r²SCAN+SOC predicts that HfSiO₄ (F4̄3m) has a volume of 22.9 Å³ per atom. Measurements on HfSiO4 (I41/amd) find a volume of 10.73 Å³/atom (diffraction).

revPBE predicts that CdGeAs₂ (Aem2) (remark: doubtful: it includes the strain energy of another functional's geometry) has an energy relative to the I-42d order of 28.35 meV/atom.

PBEsol gives ScGa₂B₃P₆ (P3m1) (remark: doubtful) a density of states within about 0.4 eV of the Fermi level of 0.239 states/eV per atom.

PBEsol predicts that InNaSe₂ (R3̄m) (+1.2% uniaxial strain parallel to [11̄00]) has an energy relative to the unstrained cell of 0.707 meV/atom and a uniaxial stress, positive in tension of 0.846 GPa.

PET-OMAD-S (machine-learned potential) predicts that Sn₃N₄ (P31c) has a lowest optical phonon at the zone centre (negative if imaginary) of 62.22 cm⁻¹.

GW (G0W0 from PBE) predicts that ordered In₀.₂₅Ga₀.₇₅N (P3m1) has a theoretical band gap of 1.24 eV. Experiment gives In0.25Ga0.75N (alloy, wurtzite, P63mc) a band gap of 2.71 eV (film, spectroscopic ellipsometry).

GW (G0W0 from PBEsol) predicts that NbCsO₃ (R3m) has a theoretical smallest direct gap of 5.577 eV.

LDA (VWN) gives AlSc₂N₃ (Immm) a theoretical band gap of 0.37 eV.

PBE predicts that Fe₆SmSe₈ (R3̄) has a lattice constant a of 9.100 Å and a lattice constant c of 11.45 Å.

PBEsol predicts that BAlP2 (R3m) has a static dielectric constant of 11.0.

PW91 predicts that B2 RhY (Pm3̄m) (at 2 GPa) (remark: without LO-TO splitting) has a highest zone-center phonon of 146 cm⁻¹.

r2SCAN predicts that layered hexagonal AlN (under biaxial strain of -0.75% in the (101̄0) plane) has a volume of 9.6 Å³ per atom. In experiments on unstrained AlN (P63mc), the volume is 10.43 Å³/atom (diffraction).

LDA gives a nanosheet of MoCrO₆ (under an in-plane biaxial strain of +0.5%) (remark: doubtful) an electron affinity of 7.73 eV.

PBE predicts that Ga₂NP (R3m) has a density of 4.737 g/cm³, a mean distance to the nearest neighbour of 2.089 Å, a lattice constant a of 3.561 Å, a lattice constant c of 17.66 Å and a mean distance from the Ga site to its first shell of neighbours of 2.093 Å.

GW (G0W0 from PBE) predicts that SnZrO₄ (P3̄m1) has a theoretical band gap of 3.58 eV.

r2SCAN predicts that VI₃O₉ (P6₃) has a largest spin moment on one atom of 1.810 μB.

PBEsol gives ordered Mg₀.₅Hg₀.₅Se₀.₅Te₀.₅ (Pmm2) a lowest optical phonon at the zone centre (negative if imaginary) of 25.40 cm⁻¹.

WC gives PbHgNa₂Li₄ (P4/mmm) (under biaxial strain of -0.8% in the (001) plane) a theoretical band gap of 0.00 eV.

PBEsol gives ordered Cd₀.₅Zn₀.₅O (R3̄m) (at 12 GPa) a lattice constant a of 3.082 Å, a lattice constant c of 15.39 Å, a density of 8.258 g/cm³, a mean distance to the nearest neighbour of 2.153 Å and a mean distance from the Cd site to its 6 nearest neighbours of 2.284 Å.

PBEsol gives a nanosheet of NiO (under an in-plane biaxial strain of -0.75%) a density of states within about 0.2 eV of the Fermi level of 0.710 states/eV per atom, a spin polarisation near the Fermi level of -34.37 %, a largest spin moment on one atom of 0.830 μB, an energy relative to the unstrained cell of 3.225 meV/atom and a mean in-plane stress, positive in tension of -1.804 N/m.

PBEsol gives Ag₂CrTa₂ (Fmmm) (at 7.5 GPa) a lattice constant a of 3.621 Å, a lattice constant b of 4.152 Å, a lattice constant c of 21.20 Å, a density of 13.12 g/cm³ and a mean distance to the nearest neighbour of 2.718 Å.

SevenNet-l3i5 (machine-learned potential) gives Nb₂TaSrO₆ (Amm2) a formation energy of -2.23 eV per atom.

PBEsol predicts that NiCo₁₁Mo₂Ta₂ (Amm2) (-2.25% biaxial strain in (001), no Poisson relaxation) (remark: doubtful) has an energy relative to the unstrained cell of 25.55 meV/atom.

MACE-MPA-0 (machine-learned potential) gives KMgBO3 (P63/mmc) (remark: without LO-TO splitting) a highest zone-center phonon of 1112 cm⁻¹.